{"compound": "LaFe2", "space_group": "Fd-3m", "method": "HSEsol", "calculated band gap [eV]": 0.00}
{"compound": "Cd2ZrN2", "space_group": "P-3m1", "method": "r²SCAN+SOC", "calculated band gap [eV]": 0.00}
{"compound": "La3FeGe", "space_group": "P4mm", "method": "HSE06", "calculated band gap [eV]": 0.00}
{"compound": "SrPb2O2I2", "space_group": "C2/m", "method": "DD-r²SCANH+SOC", "calculated band gap [eV]": 3.74}
{"compound": "MgB2GeN4", "space_group": "I-42m", "system": "+2.4% uniaxial strain along [100], other dimensions held", "method": "GW (G0W0@HSE06)", "calculated band gap [eV]": 4.75}
{"compound": "lead hafnate", "space_group": "P2_1/m", "method": "HSE06", "calculated band gap [eV]": 3.28, "lab value": "PbHfO3 (perovskite, Pbam): band gap = 3.4 eV (optical measurement)"}
{"compound": "BaAg2PtAu", "space_group": "I4mm", "method": "HSE06", "calculated band gap [eV]": 0.00}
{"compound": "SrRu2GeAs", "space_group": "I4mm", "method": "HSE06", "calculated band gap [eV]": 0.00}
{"compound": "Sr4AsBiO", "space_group": "I4mm", "system": "same cell size and shape as Sr4SbBiO", "method": "r²SCAN+D3(BJ)-ATM", "calculated band gap [eV]": 1.50}
{"compound": "AlGaSe5", "space_group": "I-4", "method": "DD-r²SCANH", "calculated band gap [eV]": 2.50}
{"compound": "aluminium phosphide", "space_group": "P4_2/mnm", "system": "uniaxial strain ∥ [001]: -3%", "method": "HSEsol", "calculated band gap [eV]": 2.38, "lab value": "unstrained AlP (zinc blende, F-43m): band gap = 2.43 eV (298 K)"}
{"compound": "MnRh2", "space_group": "C2/m", "method": "BLYP", "remark": "not the ground state", "calculated band gap [eV]": 0.00}
{"compound": "Hg4Se3S", "space_group": "Amm2", "system": "under 3 GPa", "method": "HSEsol", "calculated band gap [eV]": 0.15}
{"compound": "YVB4", "space_group": "P6/mmm", "method": "HSE06", "calculated band gap [eV]": 0.00}
{"compound": "LiPtGa", "space_group": "P6_3/mmc", "system": "same cell size and shape as ZrPtGa", "method": "HSE06", "calculated band gap [eV]": 0.00}
{"compound": "Mg4Pd3In", "space_group": "P4/mmm", "method": "HSE06", "calculated band gap [eV]": 0.00}
{"compound": "CdZn3GeO6", "space_group": "R3m", "system": "same cell size and shape as CdZn3SnO6", "method": "PBEsol0+SOC", "calculated band gap [eV]": 1.99}
{"compound": "Pb3Ge2Si", "space_group": "P3m1", "method": "HSE06", "calculated band gap [eV]": 0.00}
{"compound": "MnPtSe4", "space_group": "P-1", "method": "rVV10", "calculated band gap [eV]": 0.00}
{"compound": "GeSi5N8", "space_group": "F-43m", "system": "under 6 GPa", "method": "HSE06", "calculated band gap [eV]": 4.95}
{"compound": "TaWCSe2", "space_group": "P3m1", "method": "HISS", "calculated band gap [eV]": 0.00}
{"compound": "ThOHBr", "space_group": "R-3m", "system": "on the lattice of ThOHCl", "method": "LDA", "calculated band gap [eV]": 2.74}
{"compound": "Sn2Ge2S3Te", "space_group": "Pm", "method": "HSE06", "calculated band gap [eV]": 0.63}
{"compound": "La3CdAl3Ge2", "space_group": "P-62m", "method": "PBEsol", "calculated band gap [eV]": 0.00}